Simulation summary

DFT (PBE) gives aluminum (Al) [Fm-3m, No. 225] an elastic stiffness coefficient c44 of 36.70 GPa, a direction-averaged Drude plasma frequency of 12.45 eV, a direction-averaged resistivity scaling figure of merit (ρ0λ) of 5.039 10⁻¹⁶ Ω m², a ν_VRH of 0.317, an aggregate compressional wave velocity VP of 6.713 km/s and a S-wave velocity of the polycrystalline material of 3.476 km/s. Experimentally, Al (Fm-3m) has a C44 of 28 GPa (fcc, single crystal, 298 K), a plasma energy of 15.3 eV (Drude fit to optical data), a product of resistivity and mean free path of 7.6 10⁻¹⁶ Ω m² (single crystal, by Fuchs' model, residual resistivity against thickness), a Poisson's ratio of 0.35 (293 K), a longitudinal speed of sound of 6300 m/s (typical value) and a transverse speed of sound of 3.1 km/s (torsion wave in bar).